Computed values

Task: estimate the DFT (r2SCAN) result for Zn3InSnSe2 (R-3m).
Answer: ΔH_f -0.1 eV/atom

Task: estimate the LAK result for BaPd2P4 (I4/mmm) (remark: doubtful: it includes the strain energy of another functional's geometry).
Answer: ΔH_f -0.7 eV/atom

Task: estimate the hybrid DFT (HSE06) result for BaRu2SiP (I4mm) (remark: doubtful: it includes the strain energy of another functional's geometry).
Answer: ΔH_f -0.9 eV/atom

Q: What does optB86b-vdW give for Y2Co4SiGeAs2 (Amm2) (remark: doubtful: it includes the strain energy of another functional's geometry)?
A: The ΔH_f is -0.8 eV/atom.

Task: estimate the BLYP result for LuMo2Si2 (I4/mmm) (remark: doubtful: it includes the strain energy of another functional's geometry).
Answer: ΔH_f -0.3 eV/atom

Task: estimate the DFT (r2SCAN) result for K2PtF6 (Fm-3m).
Answer: ΔH_f -2.4 eV/atom
As measured, K2PtF6 (P-3m1) has a formation enthalpy of -2055 kJ/mol (at 298 K, by solution calorimetry).

Task: estimate the hybrid DFT (HSE06) result for CoCuPt8 (Cmmm) (remark: doubtful).
Answer: ΔH_f -0.2 eV/atom

Task: estimate the DFT (PBEsol) result for LiBaAs (P4/nmm).
Answer: ΔH_f -1.0 eV/atom

Task: estimate the DFT (r2SCAN) result for CdBe4S4Se (I-4m2).
Answer: ΔH_f -1.0 eV/atom

Q: What does DFT (LDA) give for ScAlN2 (C2/m) (remark: doubtful: it includes the strain energy of another functional's geometry)?
A: The ΔH_f is -1.9 eV/atom.

Q: What does hybrid DFT (HSE06) give for Sc2HfCu (P4/mmm) (remark: doubtful: it includes the strain energy of another functional's geometry)?
A: The ΔH_f is -0.1 eV/atom.

Q: What does OFR2 give for Sr4AsP (Cmcm)?
A: The ΔH_f is -0.9 eV/atom.

Q: What does HSE06+D3(BJ) give for In2Ga2TeSe2S (Cm)?
A: The ΔH_f is -0.6 eV/atom.

Q: What does DFT (LDA) give for cubic K2SiH6?
A: The ΔH_f is -0.3 eV/atom.

Task: estimate the LAK result for In4AsSb3 (Pmm2) (remark: doubtful: it includes the strain energy of another functional's geometry).
Answer: ΔH_f -0.3 eV/atom

Q: What does DFT (PBEsol) give for PbHg4Te5 (Imm2)?
A: The ΔH_f is -0.1 eV/atom.